PW91 gives Li2Mg (Cmcm) a cell volume per atom of 20.5 Å3/atom.
r2SCAN+rVV10 gives YGePI2 (P-6m2) (at 6 GPa) a cell volume per atom of 32.6 Å3/atom.
PBEsol gives ordered Rb0.5Na0.5LiCl3 (Pmm2) (at 3 GPa) a cell volume per atom of 20.5 Å3/atom.
WC predicts that cubic aluminium trifluoride ((001)-plane biaxial strain: +2%) has a cell volume per atom of 12.3 Å3/atom. Experimentally, unstrained AlF3 (R-3c) has a volume of 10.90 Å³/atom (diffraction).
PET-OMat-S+D3(BJ) (machine-learned potential) gives Al2AsSb (R3m) a cell volume per atom of 25.9 Å3/atom.
PET-MAD-S 1.6 (machine-learned potential) predicts that Mg2Cd4S3Se3 (P3m1) (at 6 GPa) has a cell volume per atom of 23.9 Å3/atom.
LDA gives rock-salt titanium(III) nitride (Fm-3m) a cell volume per atom of 9.1 Å3/atom. In the lab, it shows a volume of 9.51 Å³/atom (diffraction).
PBE predicts that Sr2ZrTiO6 (Fm-3m) has a cell volume per atom of 13.4 Å3/atom.
PBE gives PdNiSi2 (P21/m) ((001)-plane biaxial strain: +2%) a cell volume per atom of 13.9 Å3/atom.
PBE predicts that potassium metaniobate (P4mm) has a cell volume per atom of 13.5 Å3/atom. Experimentally, KNbO3 (P4mm) has a volume of 12.98 Å³/atom (diffraction).
GFN1-xTB (tight binding) predicts that lonsdaleite germanium has a cell volume per atom of 24.3 Å3/atom. As measured, Ge (Fd-3m) has a volume of 22.64 Å³/atom (298 K, diffraction).
PBE predicts that HfTi2VSi4 (Pmmm) has a cell volume per atom of 15.0 Å3/atom.
PBE+D3(BJ) gives ZrPtS4 (P2/m) ((100)-plane biaxial strain: -4.5%) a cell volume per atom of 18.6 Å3/atom.
SevenNet-0 (machine-learned potential) gives Fe3Co7 (Amm2) ((001)-plane biaxial strain: +2%) a cell volume per atom of 11.2 Å3/atom.
LDA gives BaMg2Bi2 (P-3m1) a cell volume per atom of 32.6 Å3/atom. As measured, it has a volume of 33.63 Å³/atom (diffraction).
PBE predicts that HgAlInS2Se2 (C2) has a cell volume per atom of 26.7 Å3/atom.